δ′-niobium nitride, In substituting for Nb (InNb), substituted fraction x = 1/18
functional: r2SCAN+SOC
density of states within about 0.4 eV of the Fermi level: 0.257 states/eV per atom

Ra2Sn in Fm-3m, neutral Sn vacancy, 24-atom cell
functional: DFT-PBEsol
density of states within about 0.4 eV of the Fermi level: 0.741 states/eV per atom

V4SiSb2 in I4/mcm
functional: r2SCAN+D3(BJ)
density of states within about 0.4 eV of the Fermi level: 0.782 states/eV per atom

Zr2N2Te in P-3m1, neutral missing N atom (VN), cell size N_atoms = 30
functional: DFT-PBEsol
density of states within about 0.4 eV of the Fermi level: 0.215 states/eV per atom

NaCl-type manganese mononitride
functional: TM
remark: not the ground state
density of states within about 0.4 eV of the Fermi level: 0.560 states/eV per atom
spin polarisation near the Fermi level: 12.18 %
largest spin moment on one atom: 3.257 μB
observed: MnN (theta-MnN, tetragonally distorted NaCl type, I4/mmm): ordered moment 3.3 μB (for Mn, 300 K, neutron powder diffraction)

ZrPd3Ge3Si in Pm, neutral Zr vacancy, 32-atom cell
functional: hybrid DFT (HSE06)
density of states within about 0.4 eV of the Fermi level: 0.358 states/eV per atom

Al4CuNi in P-3m1
functional: DFT-PBEsol
density of states within about 0.4 eV of the Fermi level: 0.394 states/eV per atom

fluorite-type platinum dialuminide, Mo substituting for Pt (MoPt), substituted fraction x = 1/16
functional: r2SCAN+SOC
density of states within about 0.4 eV of the Fermi level: 0.388 states/eV per atom